Calculations on Cu2CdSiS2Se2 (C2) (+2.25% [100]/[010] shear strain) with DFT (r2SCAN) yield a CBM effective mass of 0.16 m₀.

With TM, we obtain for CTe2 (P42/mnm) a CBM effective mass of 0.65 m₀.

Calculations on Cu2HgAl2S5 (Cc) with DFT (PBEsol) (remark: doubtful: the gap is so narrow that the bands may be inverted) yield a CBM effective mass of 0.13 m₀.

Calculations on C24H12Cl6 (P-1) with HSE06+D3(BJ) yield a CBM effective mass of 2.16 m₀.

With r²SCAN+D3(BJ), we obtain for C12H4F4Cl2Se2 (P-1) (-1% strain applied along the [010] axis) (remark: doubtful) a CBM effective mass of 4.63 m₀.

Calculations on C6H6N4O2 (P-1) with r²SCAN+D3(BJ) (remark: doubtful: the cell isn't fully relaxed) yield a CBM effective mass of 2.67 m₀.

Calculations on C6H11AuCl2S3 (P212121) (-1% strain applied along the [001] axis) with r²SCAN+D3(BJ) yield a CBM effective mass of 2.16 m₀.

Calculations on Pb3STe2 (Immm) with hybrid DFT (HSE06) (remark: doubtful) yield a CBM effective mass of 0.16 m₀.

Calculations on C10H5ClO3 (P-1) (at 2 GPa) with HSE06+D3(BJ) yield a CBM effective mass of 3.59 m₀.

With DFT-LDA, we obtain for C6H8N2O4S (P21/m) (remark: doubtful) a CBM effective mass of 4.50 m₀.

Calculations on LuScCu2O2Se2 (P4mm) (-4.5% uniaxial strain along [110], other dimensions held) with DFT (PBEsol) yield a CBM effective mass of 1.03 m₀.

Calculations on C12H6Te6 (C2/c) with vdW-DF3-opt1 (remark: doubtful) yield a CBM effective mass of 1.45 m₀.

Calculations on MoSe2 (P-6m2) (at 1 GPa) with r²SCAN+rVV10 yield a CBM effective mass of 0.59 m₀. Measurements on MoSe2 (1H monolayer, P63/mmc) find an electron mass of 0.8 m_e (monolayer, temperature dependence of Shubnikov-de Haas oscillation amplitude).

Calculations on Ba2SrCaS4 (P2/m) with DFT (PBEsol) (remark: doubtful) yield a CBM effective mass of 0.42 m₀.

Calculations on C2H4N4 (P21/c) (at 1.5 GPa) with optB88-vdW (remark: doubtful) yield a CBM effective mass of 1.33 m₀.

Calculations on CsCdCoH6 (P312) (at 12 GPa) with hybrid DFT (HSE06) (remark: doubtful) yield a CBM effective mass of 1.16 m₀.